GaAlAsSb in R3m was studied in PBE, where its modulus of rigidity (Hill average) equals 31.34 GPa, its Hill Young's modulus E_H equals 78.34 GPa, its single-crystal elastic constant C11 equals 95.97 GPa, its single-crystal elastic constant C12 equals 31.16 GPa, its single-crystal elastic constant C13 equals 26.33 GPa and its single-crystal elastic constant C33 equals 110.2 GPa.
Within PBEsol, Cs2SiCl2F4 in I4/mmm (-1% biaxial strain in the (110) plane) is found to have a hole effective mass (harmonic mean over directions) of 2.056 m_0, a total energy per atom referenced to zero strain of 0.536 meV/atom and a mean in-plane stress σ_∥ (positive = tensile) of -0.181 GPa.
ordered Sn₀.₅Ge₀.₅Se₀.₇₅Te₀.₂₅ in Pmmm, no. 47 was studied in PET-OMat-S (machine-learned potential), where its cell volume per atom equals 26.6 Å3/atom.
KLaRu₂O₆ in P4/mmm, no. 123 was studied in SCAN (remark: doubtful), where its highest spin moment of any atom equals 0.028 μB.
Within r2SCAN, hcp K in P6₃/mmc, no. 194 is found to have a cell volume per atom of 76.3 Å3/atom. Experiment gives K (Im-3m) a volume of 72.23 Å³/atom (78 K, diffraction).
Within r2SCAN, ordered Sc₀.₅In₀.₅N in R3̄m, no. 166 (biaxially strained by +2% in the (0001) plane) is found to have a total energy per atom referenced to zero strain of 13.19 meV/atom and a mean in-plane stress σ_∥ (positive = tensile) of 8.513 GPa.
sarcopside Fe₃P₂O₈ was studied in PBE+U, where its formation energy per atom equals -2.31 eV atom⁻¹.
Within PBEsol, Nb₂CoCuSn₂ in P3m1, no. 156 (+4.5% strain along [11̄00], no Poisson relaxation) is found to have a density of states within about 0.2 eV of the Fermi energy of 0.849 states/eV per atom, a total energy per atom referenced to zero strain of 22.42 meV/atom and a uniaxial tensile stress (negative in compression) of 9.172 GPa.
Cd2GaTaP4 in Pmm2 was studied in PBEsol, where its mass per unit volume equals 5.420 g/cm³, its mean nearest-neighbor separation equals 2.394 angstrom, its a-axis lattice constant equals 3.942 angstrom, its lattice parameter b equals 8.010 angstrom, its c-axis lattice parameter equals 5.815 angstrom and its mean distance d_avg of the 4 nearest atoms from the P site equals 2.465 angstrom.
RuCu in P3m1 was studied in r²SCAN+rVV10, where its density of states within about 0.2 eV of the Fermi energy equals 1.023 states/eV per atom.
ordered Ge₁.₅Si₁.₅N₄ in Pm, no. 6 (-3% biaxial strain in (001), no Poisson relaxation) was studied in PBE+D3(BJ), where its electron effective mass m* equals 0.39 m_0.
Within LDA+U, KBiPb₂O₆ in I4̄2m, no. 121 is found to have a theoretical electronic band gap of 1.04 eV.
Within revPBE, Be in P63/mmc (remark: without LO-TO splitting) is found to have a highest-frequency Γ mode without LO–TO splitting of 678 cm-1.
Within LDA, ordered GeS₀.₅Se₀.₅ in Pmn2₁, no. 31 (remark: doubtful: it includes the strain energy of another functional's geometry) is found to have a formation energy per atom of -0.27 eV atom⁻¹.
Within MACE-MPA-0 (machine-learned potential), L12 PdCu3 in Pm-3m is found to have a modulus of rigidity (Hill average) of 56.00 GPa, a Hill Young's modulus E_H of 148.5 GPa, a single-crystal elastic constant C11 of 181.6 GPa, a single-crystal elastic constant C12 of 122.1 GPa, a single-crystal elastic constant C44 of 85.43 GPa and a polycrystalline Poisson's ratio ν (Hill average) of 0.326.
Within MACE-MPA-0 (machine-learned potential), Al₃NP₂ in C222, no. 21 is found to have a compression modulus of 106 GPa.
Within PBE+U, Mn4NiO5 in Amm2 is found to have an a-axis lattice constant of 22.04 angstrom, a lattice parameter b of 3.780 angstrom and a c-axis lattice parameter of 6.210 angstrom.
Hf₆CoNi₃Si₆ in Cm, no. 8 (biaxially strained by +1.5% in the (001) plane) was studied in PBEsol (remark: doubtful), where its total energy per atom referenced to zero strain equals 6.889 meV/atom.
Within MS2, Zn₃Ru₂ in P4₁32, no. 213 is found to have a theoretical electronic band gap of 0.00 eV.
4H-ZnS in P63mc (+1.6% biaxial strain in the (0001) plane) was studied in PBE, where its total energy per atom referenced to zero strain equals 4.055 meV/atom and its mean in-plane stress σ_∥ (positive = tensile) equals 2.240 GPa.
Within PBE, MnGaSe2I in P2/m (remark: doubtful: it includes the strain energy of another functional's geometry) is found to have a formation energy per atom of -0.34 eV atom⁻¹.
Within GFN1-xTB (tight binding), Ag5FBr4 in I4/mmm (remark: doubtful) is found to have a hole effective mass (harmonic mean over directions) of 1.631 m_0.
Within PBE, AgCuAl₃ in R3m, no. 160 (remark: doubtful) is found to have a c-axis lattice parameter of 33.15 angstrom.
Within PBE, ordered YSc₀.₅In₀.₅N₂ in I4/mmm, no. 139 (biaxially strained by -2% in the (110) plane) is found to have a cell volume per atom of 13.2 Å3/atom.